- chromium metal (Cr), slab cut parallel to the (001) plane, t ≈ 10 Å, outermost Cr atoms replaced with Mn: WC (remark: doubtful) calculated band gap 0.00 eV
- orthorhombic silicon monophosphide, freestanding sheet, 2-layer-thick film: PBE+D3 calculated band gap 1.52 eV; vs lab value: bulk SiP (Cmc21): band gap 1.71 eV